Compound	Space group	System	Theory	Result	measured
Hf3Nb	Cmcm	-	PBEsol+DMFT	max. long-lived d moment (PM state) 0.137 μB; largest instantaneous d-shell magnetic moment 1.753 μB; quasiparticle mass enhancement factor m*/mb 1.048	-
UNi4In	F-43m, cubic	-	r²SCAN	net magnetization 0.3 μB/atom	-
CdPt4PdSb	P4/mmm, tetragonal	-	TM	DOS within ~0.2 eV of EF 0.374 states/eV per atom	-
orthorhombic GeSe	-	uniaxially strained by +1.5% along [010]	HSE06	calculated lowest direct bandgap 1.502 eV	unstrained GeSe (Pnma): smallest direct gap 1.15 eV (single crystal, room-temperature absorption)